{"formula": "Mg2SiO4", "sg": "Cmc21", "case": "at 5 GPa", "xc": "PBEsol", "remark": "without LO-TO splitting", "highest phonon wavenumber at q = 0 (without LO–TO splitting) [1/cm]": 897, "expt.": "Mg2SiO4 (spinel, Fd-3m) at ambient pressure: highest zone-centre phonon 837 cm⁻¹ (powder, micro-Raman)"}
{"formula": "intermetallic Ca₂Pt₃Zn", "sg": "R3̄m, #166", "xc": "TM", "calculated energy band gap [eV]": 0.00}
{"formula": "intermetallic Au₄Ag₃", "sg": "I4/mmm, #139", "xc": "SevenNet-l3i5 (machine-learned potential)", "lowest q = 0 optical phonon frequency ν_opt (minus sign if imaginary) [1/cm]": 25.42}
{"formula": "reidite (zirconium silicate)", "sg": "I4₁/a, #88", "case": "5 GPa", "xc": "r2SCAN", "εs": 14.4, "expt.": "ZrSiO4 (phase not stated) at ambient pressure: static permittivity 12.6 (at 1 MHz)"}
{"formula": "intermetallic LaAu₂Zn₂", "sg": "I4/mmm, #139", "case": "+1% [001] uniaxial strain", "xc": "HSE06", "atomic volume [Å^3/atom]": 21.3}
{"formula": "Nb4 S1 Se3", "sg": "P6̄m2, #187", "case": "15 GPa", "xc": "r2SCAN", "a-axis length [Å]": 6.616, "length of lattice vector c [Å]": 3.389, "density [g/cm³]": 8.280, "nearest-neighbor distance averaged over all atoms [Å]": 2.501, "shortest Se–X distance (X in the first shell) [Å]": 2.575, "maximum first-shell bond length around selenium [Å]": 2.613}
{"formula": "Se1 Te1 Ti1", "sg": "P6₃mc, #186", "case": "cell parameters taken from ZrSeTe", "xc": "HSE06+D3(BJ)", "remark": "doubtful: the gap is so narrow that the bands may be crossed or inverted", "calculated smallest direct gap [eV]": 0.306}
{"formula": "magnesium metavanadate (MgV₂O₆)", "sg": "C2/m, #12", "xc": "MACE-MPA-0 (machine-learned potential)", "remark": "doubtful: a label or description may not fit the structure that was computed", "atomic volume [Å^3/atom]": 14.3, "expt.": "volume 11.28 Å³/atom (diffraction)"}
{"formula": "Zn4SeS2Te", "sg": "I-4", "case": "-1% biaxial strain in the (100) plane", "xc": "HISS", "calculated energy band gap [eV]": 3.00}
{"formula": "yttrium sulfide (Y₂S₃)", "sg": "R3̄, #148", "xc": "r2SCAN", "density [g/cm³]": 3.434, "nearest-neighbor distance averaged over all atoms [Å]": 2.707, "a-axis length [Å]": 6.890, "length of lattice vector c [Å]": 19.34, "average nearest-neighbor distance at the 6-coordinate Y site [Å]": 2.750, "expt.": "Y2S3 (monoclinic, P21/m): density 3.91 g/cm³"}
{"formula": "ZnSiPAs", "sg": "I212121", "xc": "PBEsol", "atomic volume [Å^3/atom]": 19.9}
{"formula": "Cs₂ThAu₂Se₄ (cesium thorium gold selenide)", "sg": "C2/m, #12", "xc": "r2SCAN", "remark": "doubtful", "directionally averaged hole effective mass (harmonic mean) [m0]": 0.622}